| Compound | Symmetry | System | Functional | Remark | Result | observed |
|---|---|---|---|---|---|---|
| B20 RuGe | P2$_{1}$3, cubic | - | SevenNet-0 (machine-learned potential) | - | cell volume per atom 14.7 Å³/atom | - |
| PtRhRu$_{2}$ | P3m1, trigonal | - | SevenNet-0 (machine-learned potential) | - | formation energy per atom 0.06 eV per atom | - |
| NbNa$_{3}$O$_{8}$ | I$\bar{4}$2m, tetragonal | - | PBE | - | effective mass of electrons 1.64 m_0 | - |
| CaSrNa$_{5}$P$_{3}$ | I$\bar{4}$m2, tetragonal | - | PBE0@PBE | - | calculated direct gap E$_{g}$,dir 2.045 eV | - |
| NiCo$_{2}$Si$_{6}$ | Immm, orthorhombic | ε_[001] = +1.5%, uniaxial | GFN1-xTB (tight binding) | - | cell volume per atom 14.0 Å³/atom | - |
| L12 Zn$_{3}$Mn | - | spins antiparallel between neighbouring (111) planes | PBE | - | cell volume per atom 13.8 Å³/atom | Zn3Mn (Pm-3m): volume 14.38 Å³/atom (diffraction) |
| YBiO$_{2}$Te | I4mm, tetragonal | ε_[100] = +1.6%, uniaxial | PBE+D3(BJ) | - | c lattice constant 12.41 angstrom; theoretical density 7.794 g/cm^3; mean nearest-neighbour distance 2.496 angstrom; minimum first-shell distance around Te 3.384 angstrom; maximum distance from Te to its first-shell neighbors 4.309 angstrom; average transverse strain -0.435 % | - |
| Ni$_{4}$CoSi$_{10}$ | R$\bar{3}$m, rhombohedral | - | SevenNet-l3i5 (machine-learned potential) | - | cell volume per atom 13.2 Å³/atom | - |
| GeSSe | Imma | - | HSE06 | - | calculated E$_{g}$ 0.00 eV | - |
| Mo$_{2}$NbTa | Imm2, orthorhombic | - | PBEsol | - | cell volume per atom 16.3 Å³/atom | - |
| Mn2SeTe | Cm | +2% biaxial strain in the (010) plane | HSEsol | - | calculated E$_{g}$ 2.24 eV | Mn2SeTe (alloy, P63mc): band gap 2.7 eV (film, UV-visible optical transmission) |
| Zr$_{3}$HfSi$_{8}$ | C222, orthorhombic | lattice fixed to that of HfTi$_{3}$Si$_{8}$ | PBE | - | DOS near E$_{F}$ (about ±0.4 eV) 0.313 states/eV per atom | - |
| LiCoPO4 | Pnma | - | HSE06 | - | net magnetization 0.43 Bohr magnetons per atom | saturation moment per atom 0.5143 μB (olivine, orthorhombic, along b, pulsed-field magnetization) |
| NaCuH2S2 | Pccm | - | optB88-vdW | - | calculated direct gap E$_{g}$,dir 1.740 eV | - |
| SnGe$_{2}$Se$_{3}$ | Cm, monoclinic | +4.5% shear deformation between [001] and [010] | GW (G0W0@PBE) | doubtful: the step to a band edge, which was taken from another method's bands, may not hold here | calculated direct gap E$_{g}$,dir 0.352 eV | - |
| Ni$_{2}$PAs | Amm2, orthorhombic | - | PBE | - | cell volume per atom 13.7 Å³/atom | - |
| Ta5VC6 | P-3m1 | +3% uniaxial strain along [11-20], other dimensions held | vdW-DF-cx | - | DOS near E$_{F}$ (about ±0.4 eV) 0.381 states/eV per atom | - |
| MoW$_{2}$NbSe$_{8}$ | Pmm2, orthorhombic | ε_[001] = -2%, uniaxial | rev-vdW-DF2 | - | cell volume per atom 20.6 Å³/atom | - |
| Sn$_{3}$PO$_{4}$F$_{3}$ | R3, rhombohedral | (0001) biaxial strain, ε = +0.5% | PBE | - | a 12.39 angstrom; c lattice constant 4.722 angstrom; theoretical density 4.035 g/cm^3; mean nearest-neighbour distance 1.862 angstrom; minimum first-shell distance around F 2.116 angstrom; maximum distance from F to its first-shell neighbors 2.324 angstrom | unstrained Sn3PO4F3 (R3): a = 11.854, c = 4.627 Å (single crystal, 295 K, single-crystal X-ray diffraction) |
| SnSi$_{3}$C$_{4}$ | Cm, monoclinic | - | PBEsol | - | cell volume per atom 11.6 Å³/atom | - |
| ZnMg$_{3}$O$_{4}$ | C2/m, monoclinic | - | r2SCAN | doubtful: it includes the strain energy of another functional's geometry | formation energy per atom -2.67 eV per atom | - |
| SnGe3Si | R3m | - | LDA | - | formation energy per atom 0.06 eV per atom | - |
| OsTaLi$_{2}$O$_{6}$ | R3, rhombohedral | - | PBE | - | net magnetization 0.27 Bohr magnetons per atom | - |
| Al$_{3}$GaO$_{6}$ | Cm, monoclinic | (100) biaxial strain, ε = +2% | PBE | - | energy relative to the unstrained structure 6.548 meV/atom; avg. in-plane stress (+ = tension) 5.324 GPa | - |